DFT results

Task: estimate the r2SCAN result for CaIn6Ga2 (C2/m).
Answer: reflectance at 450 nm 81 %, reflectance at 550 nm 82 %, reflectance at 633 nm 82 % and reflectance at 650 nm 82 %

Task: estimate the HSE06 result for AuIn$_{5}$Te$_{8}$ (P$\bar{4}$2m, #111).
Answer: calculated minimum direct band gap 0.94 eV, calculated fundamental gap including spin–orbit effects 0.71 eV and calculated minimum direct band gap with spin-orbit coupling 0.71 eV
As measured, AuIn5Te8 (alloy, P-42c) has a band gap of 0.77 eV (UV-vis absorption).

Task: estimate the r2SCAN result for V$_{2}$Os$_{2}$Al (I4/mmm, #139).
Answer: DOS at E$_{F}$ with SOC 0.29 per eV per atom and cohesive energy including spin-orbit coupling 6.24 eV per atom

Task: estimate the r2SCAN result for CoPd3 (I4/mmm).
Answer: Co–Pd nearest-neighbor distance 2.70 angstrom and shortest Pd–Pd bond length 2.70 angstrom

Q: What does r2SCAN give for Pd14PtTe (Amm2)?
A: The Bader volume averaged over Pd sites is 15.1 Å^3, the Bader volume averaged over Pt sites is 17.1 Å^3 and the Bader volume averaged over Te sites is 17.1 Å^3.

Q: What does r2SCAN give for BaLa$_{2}$GeN$_{4}$ (Cmcm, #63)?
A: The Bader volume averaged over Ba sites is 25.3 Å^3, the Bader volume averaged over La sites is 19.4 Å^3, the Bader volume averaged over Ge sites is 10.7 Å^3 and the Bader volume averaged over N sites is 16.9 Å^3.

Q: What does r2SCAN+rVV10 shifted to the HSE06 gap give for RbHoS2 (R-3m)?
A: The RI (long-wavelength limit) is 2.14, the high-frequency dielectric constant is 4.60, the refractive index at a wavelength of 589 nm is 2.24, the optical anisotropy Δn in the long-wavelength limit is 0.081, the birefringence value (Δn) at λ = 589 nm is 0.102 and the Abbe number is 16.

Q: What does r2SCAN give for Hf4CuAu (P4/mmm)?
A: The second-order elastic constant C$_{11}$ is 219 GPa, the second-order elastic constant C$_{12}$ is 76.1 GPa, the second-order elastic constant C$_{13}$ is 108 GPa, the second-order elastic constant C$_{33}$ is 179 GPa, the second-order elastic constant C$_{44}$ is 76.8 GPa and the second-order elastic constant C$_{66}$ is 50.6 GPa.

Q: What does r2SCAN+rVV10 give for C$_{16}$H$_{13}$NO$_{4}$ (P$\bar{1}$, #2)?
A: The electron density-of-states effective mass is 10 m0, the conduction band effective density of states N$_{c}$ at 300 K is 8e+20 per cm³, the energy separation to the next conduction band is 0.00 eV, the effective hole mass is 8.1 m0, the hole density-of-states effective mass is 8.9 m0 and the 300 K effective density of valence-band states N$_{V}$ is 6.7e+20 per cm³.

Task: estimate the r2SCAN result for Ce1 Cu2 In1 (Fm-3m, no. 225).
Answer: net magnetic moment μ 0.22 Bohr magnetons per atom

Task: estimate the r2SCAN+rVV10 result for RbHg$_{2}$Br$_{5}$ (P2$_{1}$/m, #11).
Answer: number of 4p electrons per rubidium atom in filled states 6.0, normalized first moment of the occupied Rb 4p projected density of states about the VBM -9.48 eV, number of 5d electrons per mercury atom in filled states 9.9, normalized first moment of the occupied Hg 5d projected density of states about the VBM -5.69 eV, number of 4p electrons per bromine atom in filled states 5.5 and normalized first moment of the occupied Br 4p projected density of states about the VBM -1.43 eV

Task: estimate the r2SCAN result for Hf$_{2}$RhIr (Cmcm, #63).
Answer: heat of formation -0.98 eV per atom